Pd7 Ti1 (space group I4/mmm, #139), under biaxial strain of +2.4% in the (100) plane by EAM (force field) -> lowest zone-centre optic mode frequency (negative when imaginary) 68.40 cm^-1
Br1 F2 K1 (space group P63/mmc, #194) by TASK -> harmonic mean of the directional hole effective masses 2.700 m₀
Nb1 Ni2 (space group Cmcm, #63), +1.6% biaxial (001) strain at constant perpendicular cell length by r2SCAN (remark: without LO-TO splitting) -> highest optical phonon frequency at Γ 229 cm^-1
Cu1 In1 Ni1 (space group F-43m, #216) by r2SCAN -> electron-phonon coupling strength λ 0.401, electron MFP at 300 K 9.913 nm
K1 La1 Se2 (space group P63/mmc, #194) by PBEsol -> V/N 31.4 Å^3/atom
ordered Ba0.5Sr2.5MgAg2 (space group I4/mmm, #139) by PBEsol+SOC -> DOS near EF (about ±0.4 eV) 0.777 states/eV per atom
Al1 Pt2 Sc3 (space group Immm, #71), under biaxial strain of -3% in the (001) plane by HSE06 -> lowest zone-centre optic mode frequency (negative when imaginary) 57.42 cm^-1
ScCu2Ga (space group P4/mmm) by optB88-vdW -> V/N 15.6 Å^3/atom; vs experiment: ScCu2Ga (Fm-3m): volume = 14.59 Å³/atom (diffraction)
EuAl2GaSi (space group I4mm) by HSE06 -> DOS near EF (about ±0.2 eV) 0.412 states/eV per atom, spin polarisation in the vicinity of the Fermi level 0.22 %, isotropic shear modulus μ (Hill approximation) 16.51 GPa, aggregate Young's modulus Y (VRH) 45.56 GPa, elastic stiffness c11 65.80 GPa, elastic stiffness c12 59.20 GPa
Ca3 O1 Si1 (space group Imma, #74) by BEEF-vdW (remark: without LO-TO splitting) -> highest optical phonon frequency at Γ 369 cm^-1
SrCuBi (space group P63/mmc) by r2SCAN -> computed band-gap energy 0.00 eV
Ge2 Se3 (space group R-3, #148) by r2SCAN+rVV10 (remark: doubtful: two programs disagree under rVV10) -> c 19.00 angstrom
ordered Ga0.4Al0.6As0.6Sb0.4 (space group Imm2, #44), under biaxial strain of +1.5% in the (001) plane by LDA -> computed direct gap Eg,dir 0.551 eV
Ca1 Ge8 Mg3 (space group R-3m, #166) by r2SCAN -> density 4.452 g/cm3, mean nearest-neighbor separation 2.648 angstrom, unit-cell parameter a 7.836 angstrom, c 14.60 angstrom, avg. NN distance at the Ca site (8 neighbors) 2.982 angstrom
AgMnO2 (space group C2/m), -1% biaxial strain in the (100) plane by optB86b-vdW+SOC (remark: not the ground state) -> DOS near EF (about ±0.2 eV) 0.102 states/eV per atom, max. atomic spin moment ms 3.591 μ_B, largest orbital moment magnitude on any atom 0.005 μ_B
Pd2 Si1 (space group P4/nmm, #129) by HSE06 (remark: doubtful: it includes the strain energy of another functional's geometry) -> energy relative to the P-62m phase 73.48 meV per atom
LaScSe2O2 (space group Aea2) by r2SCAN-L (remark: doubtful) -> harmonic mean of the directional hole effective masses 0.582 m₀
Ge4 Hf4 Ni1 Pt3 (space group R3m, #160) by r2SCAN+rVV10 -> computed band-gap energy 0.89 eV
O2 Sr1 Zn1 (space group R-3m, #166), under biaxial strain of -1.2% in the (0001) plane by HSE06 -> computed band-gap energy 3.82 eV; vs experiment: O2 Sr1 Zn1 (Pnma): band gap = 3.95 eV (nanostructure, optical absorption edge)
O1 Sr1 (space group P63/mmc, #194), starting from the P63/mmc structure by r2SCAN -> density 4.236 g/cm3, mean nearest-neighbor separation 2.465 angstrom, unit-cell parameter a 4.270 angstrom, c 5.144 angstrom, shortest distance between strontium and a neighbouring atom 2.465 angstrom; vs experiment: O1 Sr1 (rock-salt, Fm-3m): density = 5.1 g/cm³
B1 Se1 (space group P-3m1, #164) by LDA (remark: doubtful: it includes the strain energy of another functional's geometry) -> energy relative to the R-3m phase 3.64 meV per atom
ordered MgS0.6Se0.2Te0.2 (space group Imm2, #44), shear strain of +4.5% between the [100] and [010] directions by r2SCAN -> computed band-gap energy 2.26 eV
Cl1 H1 O1 Th1 (space group R-3m, #166) by r2SCAN+D3(BJ) -> lowest zone-centre optic mode frequency (negative when imaginary) 66.17 cm^-1
Ag1 Ge1 In1 S4 (space group I-4, #82) by HSE06 -> computed band-gap energy 2.72 eV